C1 Ga1 La3 [Pm-3m, #221], fixed Gd3GaC cell by PET-OMat-S (machine-learned potential) → softest optical mode frequency at q = 0 (negative if unstable) -175.6 1/cm
Al1 Cu6 Mg1 [P-6m2, #187], fixed Cu6ZnAl cell by DFT-HSE06 → calculated electronic band gap 0.0 eV
Cu3VSe3Te [R3m] by DFT-PBEsol → softest optical mode frequency at q = 0 (negative if unstable) 69.36 1/cm
trigonal selenium [P3121, #152], under 2 GPa by HSE06+D3(BJ) → calculated minimum direct band gap 1.338 eV; vs expt.: Se (P3221) at ambient pressure: smallest direct gap = 1.95 eV (at an unstated temperature)